{"compound": "Rb2CaThO4", "space_group": "#10", "system": "(010) in-plane biaxial strain of +2.4%", "method": "r²SCAN", "elastic strain energy [meV per atom]": 9.002, "average in-plane stress (tensile positive) [GPa]": 3.138}
{"compound": "Sc4HfTiIr6", "space_group": "#12", "system": "(100) in-plane biaxial strain of -0.5%", "method": "GGA-PBEsol", "density of states within about 0.4 eV of the Fermi energy [states/eV per atom]": 0.500, "elastic strain energy [meV per atom]": 0.908, "average in-plane stress (tensile positive) [GPa]": -1.652}
{"compound": "Sn4Ge3PbSi2", "space_group": "#160", "method": "PET-OMAD-S (machine-learned potential)", "GH [GPa]": 22.30, "Young's modulus (Voigt–Reuss–Hill average) [GPa]": 58.23, "elastic tensor component C11 [GPa]": 81.19, "elastic tensor component C12 [GPa]": 34.86, "elastic tensor component C13 [GPa]": 30.80, "elastic tensor component C33 [GPa]": 94.65}
{"compound": "Li2CdI4", "space_group": "#111", "system": "(001) in-plane biaxial strain of +1.2%", "method": "r²SCAN+D3(BJ)-ATM", "low-frequency dielectric constant": 6}
{"compound": "Ti2CAs", "space_group": "#194", "method": "SevenNet-0 (machine-learned potential)", "GH [GPa]": 61.36, "Young's modulus (Voigt–Reuss–Hill average) [GPa]": 163.3, "elastic tensor component C11 [GPa]": 209.6, "elastic tensor component C12 [GPa]": 111.9, "elastic tensor component C13 [GPa]": 145.8, "elastic tensor component C33 [GPa]": 235.9}
{"compound": "Nb6IrNi", "space_group": "#200", "method": "GGA-PBEsol", "Hill-averaged Poisson ratio": 0.314, "polycrystalline longitudinal sound velocity [km s⁻¹]": 5.772, "transverse wave speed cT in a polycrystalline solid [km s⁻¹]": 3.006, "Debye temperature (elastic) [K]": 394.8}
{"compound": "Nb2Ti2GeSi", "space_group": "#99", "method": "BEEF-vdW", "density of states within about 0.2 eV of the Fermi energy [states/eV per atom]": 0.666}
{"compound": "orthorhombic OsB2", "space_group": "Pmmn", "system": "+2% biaxial strain in the (001) plane", "method": "WC", "density of states within about 0.2 eV of the Fermi energy [states/eV per atom]": 0.213}
{"compound": "MgCu2SiS4", "space_group": "I-42m", "system": "+0.75% biaxial strain in the (001) plane", "method": "r²SCAN", "elastic strain energy [meV per atom]": 0.642, "average in-plane stress (tensile positive) [GPa]": 0.733}
{"compound": "Ga2Al3N5", "space_group": "R3m", "system": "-3.6% biaxial strain in the (0001) plane, other dimensions held", "method": "GW (G0W0@r²SCAN)", "calculated direct band gap [eV]": 4.922, "experiment": "Ga2Al3N5 (alloy, P63mc): band gap = 5.0 eV (film, 10 K, band-edge photoluminescence peak)"}
{"compound": "Cd2Zn3Te5", "space_group": "#119", "method": "GGA-PBEsol", "remark": "without LO-TO splitting", "maximum zone-center phonon frequency (no LO-TO splitting) [1/cm]": 190}
{"compound": "SrCdOTe", "space_group": "#36", "method": "LDA", "calculated band-gap energy [eV]": 1.1}
{"compound": "Pd7Cu", "space_group": "Fm-3m", "method": "PET-OMat-S (machine-learned potential)", "bulk elastic modulus [GPa]": 150}
{"compound": "In3Al2As3P2", "space_group": "#160", "method": "r²SCAN", "V/N [Å^3/atom]": 25}
{"compound": "LiZrRhSn", "space_group": "#216", "method": "HSE", "unit-cell edge length a [Å]": 6.414, "crystallographic density Dx [g/cc]": 8.050, "average nearest-neighbor distance ⟨dNN⟩ [Å]": 2.777, "average distance d_avg from Li to the 8 nearest atoms [Å]": 2.777}
{"compound": "Sr2Pd2FeRuGe4", "space_group": "#21", "method": "optB86b-vdW", "density of states within about 0.4 eV of the Fermi energy [states/eV per atom]": 0.555}
{"compound": "LiNbO3-type zinc metagermanate", "space_group": "#161", "system": "+1% strain applied along the [11-20] axis", "method": "GGA-PBEsol", "calculated direct band gap [eV]": 1.617}
{"compound": "InGa5As6", "space_group": "#157", "method": "optB88-vdW", "remark": "doubtful: it includes the strain energy of another functional's geometry", "mixing energy relative to InAs and GaAs in the P63mc structure [meV per atom]": 6.183}
{"compound": "Mg5SSe4", "space_group": "Immm", "method": "HSE", "calculated band-gap energy [eV]": 2.7}
{"compound": "YRu", "space_group": "#194", "method": "GGA-PBEsol", "E_f [eV per atom]": -0.2}
{"compound": "NbPt2Ni", "space_group": "#119", "method": "GGA-PBEsol", "Debye temperature (elastic) [K]": 354.2}
{"compound": "Ni8Sn", "space_group": "#139", "system": "(001) in-plane biaxial strain of +3%", "method": "LDA", "remark": "doubtful", "V/N [Å^3/atom]": 11}
{"compound": "MgCdGe2P4", "space_group": "#82", "method": "PET-MAD-S 1.6 (machine-learned potential)", "lowest zone-center optical phonon frequency (negative if imaginary) [1/cm]": 83.31, "lattice thermal conductivity (κxx + κyy + κzz)/3 at 300 K [W/mK]": 12.16, "300 K lattice thermal conductivity (LTC) transverse to the c axis [W/mK]": 12.51, "c-axis phonon thermal conductivity κph at T = 300 K [W/mK]": 11.46, "Tr(κL)/3 at 300 K with zero isotopic mass variance [W/mK]": 12.71}
{"compound": "CsFeF6", "space_group": "#166", "system": "same cell size and shape as CsOsF6", "method": "r²SCAN", "magnetic moment [μ_B/atom]": 0.4}